Calculated properties

r2SCAN predicts that ZrMn6GaSn5 (P-6m2) has a D_calc of 7.63 g/cc, a signed distance to the hull of all other phases (positive above) of 18 meV per atom, an E_coh per atom of 3.56 eV atom⁻¹ and an electronic density of states at the Fermi level N(E_F) of 0.57 per eV per atom.
r2SCAN gives HoPt (Pnma) a D_calc of 13.90 g/cc, a signed distance to the hull of all other phases (positive above) of -96 meV per atom and an electronic density of states at the Fermi level N(E_F) of 0.52 per eV per atom.
r2SCAN predicts that HfTaAs (Pnma) has a middle principal plasma frequency normalised by the highest of 0.97, a flat-surface solar absorptance of 45 %, a daylight transmittance at a film thickness of 200 nm of 0.00 %, a LSPR quality factor −ε′/ε″ (λ = 555 nm) of 0.00, a spectral reflectance at 555 nm of 53 % and a variation of reflectance R with polarisation at 555 nm of 5 points.
Experiment gives La7Ni16 (I-42m) a volume of 17.06 Å³/atom (diffraction). r2SCAN gives La7Ni16 (I-42m) a mean atomic volume of 16.5 Å³/atom.
r2SCAN+rVV10, without spin-orbit coupling, over all directions predicts that MgBe2P2 (P-3m1) has a CBM effective mass of 0.33 mₑ.
AMSET without the carriers' screening of phonons (r2SCAN's bands fitted to HSE06's, with spin-orbit coupling) gives MgMoN2 (P63/mmc) a ratio of POP to total scattering rate for holes in the pristine crystal at T = 900 K of 99 %, a ratio of the maximum p-type power factor along the best axis to the worst-axis power factor at the same carrier concentration (AMSET, 900 K) of 2.7, a doping-optimised p-type AMSET power factor along the most favourable axis at 900 K of 19.8 μW/(cm K²), a hole conductivity σ_p from AMSET (10¹⁹ holes/cm³, 900 K) of 71 S/cm and an AMSET-calculated mobility at 900 K for a hole concentration of 10¹⁹ cm⁻³ of 44 cm² V⁻¹ s⁻¹.
r2SCAN gives In2GeTe (I-42d) a mean atomic volume of 32.7 Å³/atom.
r2SCAN predicts that the CaB2C6 (010) surface (Fmm2) has a surface energy per unit area of 0.99 J m-2.
r2SCAN predicts that α-WB (wavelength: 633, thickness: 10) has a CIELAB b* of 0.0, a CIELAB chroma of 2, a flat-surface solar absorptance of 34 %, a daylight transmittance at a film thickness of 10 nm of 14 %, a hyperbolic bandwidth of 0.00 eV and a variation of reflectance R with polarisation at 633 nm of 4 points.
r2SCAN, averaged at 300 K, over all directions gives Mg5(AsO4)3F (P63/m) a ⟨m_h*⟩ of 5.06 mₑ.
Boltzmann equation in the hybrid HSE06 gives NiV2O6 (P-1) (remark: without scattering by spins) an anisotropy factor κ_lat(max)/κ_lat(min) at T = 300 K from the BTE with the HSE06 hybrid functional of 1.70, a κ_L along the lowest-κ direction at 300 K (HSE06, BTE) of 3.25 W/m-K and a HSE06 lattice thermal conductivity κ_lat at 300 K, averaged over x, y and z of 4.45 W/m-K.
r2SCAN+U gives NiHfF6 (R-3) a thermal-conductivity-weighted median phonon mean free path Λ_50 at 300 K (Boltzmann transport, r2SCAN with Hubbard U) of 13.8 nm and a four-phonon scattering fraction for heat-carrying modes at 300 K from the Boltzmann transport equation with r2SCAN+U of 14.4 %.
r2SCAN predicts that Ba2Lu2O5 (Ima2) has a maximum electromechanical coupling coefficient k_t² of 1.1 %, a d_33,max of 4.2 pC/N, a piezoelectric coefficient e_33 along the direction of its maximum of 0.46 C/m2, a largest thin-film transverse piezoelectric coefficient e31,f of 0.89 C/m2, a g_33,max of 33.2 mV m/N and a (e31,f²/ε)_max of 4.4 GPa.
r2SCAN, without spin-orbit coupling, averaged at 300 K, over all directions predicts that K3Se2S (P-62m) has a ⟨m_h*⟩ of 1.95 mₑ.
a calculation of effective masses (r2SCAN on HSE06's structure, without spin-orbit coupling) predicts that K2MgSiTe4 (I-42m) has an abs(E_c↑ − E_c↓) of 0.00 eV, an energy separation to the next conduction band at the CBM of 2.07 eV, a minimum VB1–VB2 splitting over states near the VBM of 0.19 eV, a hole effective mass in the lightest direction of 0.82 mₑ, a maximum eigenvalue of the hole effective-mass tensor of 1.92 mₑ and an energy separation between the VBM and the opposite-spin valence band edge of 0.00 eV.
HSE06 gives ordered Ba0.875Sr0.125TiO3 (I4mm) a net spin moment of 0.00 μ_B/atom.
r2SCAN predicts that Hf6NiAl2 (P-62m) has an E_form of -0.37 eV atom⁻¹.
Experiment gives CuAlO2 (R-3m) a volume of 10.04 Å³/atom (diffraction). r2SCAN gives 3R-CuAlO2 a mean atomic volume of 9.9 Å³/atom.
r2SCAN predicts that the NaPrPb (102) surface (Pnma) has an electron work function of 2.61 eV.
r2SCAN predicts that ZnAlSbTe (R3m) has a mean atomic volume of 29.1 Å³/atom.
r2SCAN predicts that the (21-31) surface of ThNiAl (P-62m) (no spin) has a surface energy per unit area of 1.56 J m-2.
r2SCAN predicts that Ta2NiB2 (P4/mbm) has a B_0 of 284 GPa.
r2SCAN predicts that La2(CN2)3 (C2/m) has a κ_ph,a (300 K, r2SCAN BTE) of 3.37 W/m-K, a r2SCAN lattice thermal conductivity κ_L in the b direction at 300 K from the phonon Boltzmann equation of 4.37 W/m-K, a κ_L,c(300 K) from DFT (r2SCAN) + phonon BTE of 7.41 W/m-K, a mean free path above which phonons carry half of the heat at 300 K (Boltzmann transport, r²SCAN) of 29.9 nm, a Tr(κ_L)/3 of the isotopically pure material at 300 K (BTE, r2SCAN functional) of 5.08 W/m-K and a four-phonon scattering rate of heat-carrying phonons normalized to their total rate at 300 K (Boltzmann equation, r2SCAN functional) of 20.8 %.
G0W0 with the Bethe-Salpeter equation (from r2SCAN) predicts that BaZrTeO6 (P-31c) has a calculated optical bandgap at the G0W0/BSE level of 4.60 eV, a lowest direct excitonic transition energy from G₀W₀ and the Bethe–Salpeter equation of 4.60 eV and a calculated excitonic binding energy entering the optical bandgap of 0.87 eV.
Boltzmann equation in r2SCAN+U predicts that Cu2O3 (R-3c) (remark: without scattering by spins) has a r2SCAN+U Boltzmann-transport phonon thermal conductivity anisotropy factor (highest/lowest direction) at T = 300 K of 1.15, a κ_lat along the lowest-conductivity axis (T = 300 K, BTE, r²SCAN+U) of 30.66 W/m-K and a r2SCAN+U direction-averaged lattice thermal conductivity κ_L at 300 K of 32.2 W/m-K.
phonons at Γ and the response to a field (r2SCAN+rVV10) gives ZnInAsTe (R3m) an ε_s (AMSET input) of 12.9 and an effective polar phonon energy of 25 meV.
r2SCAN gives ScNiCu (Pnma) an E_form of -0.33 eV atom⁻¹.
r2SCAN+rVV10 gives TbS2 (P21/c) a D_calc of 6.16 g/cc and a signed distance to the hull of all other phases (positive above) of -25 meV per atom.
Eliashberg theory (on r2SCAN's linear response, with PBEsol's spin-orbit correction) predicts that Hf2BN (Cmcm) has a λ⟨ω²⟩ (r2SCAN, with any SOC correction) of 661 meV² and an Allen-Dynes logarithmic average frequency ω_ln (r2SCAN, any SOC correction included) of 24.4 meV.
HSE06 predicts that wurtz-stannite Ag2HgGeS4 (Pmn21) has a net spin moment of 0.00 μ_B/atom.
r2SCAN gives ZrNbN2 (R-3m) a D_calc of 7.75 g/cc, a signed distance to the hull of all other phases (positive above) of 108 meV per atom, an E_coh per atom of 6.95 eV atom⁻¹ and an electronic density of states at the Fermi level N(E_F) of 0.35 per eV per atom.
r2SCAN gives PrY3Zn2 (P21/m) (remark: 4f levels left out) a calculated energy band gap of 0.00 eV.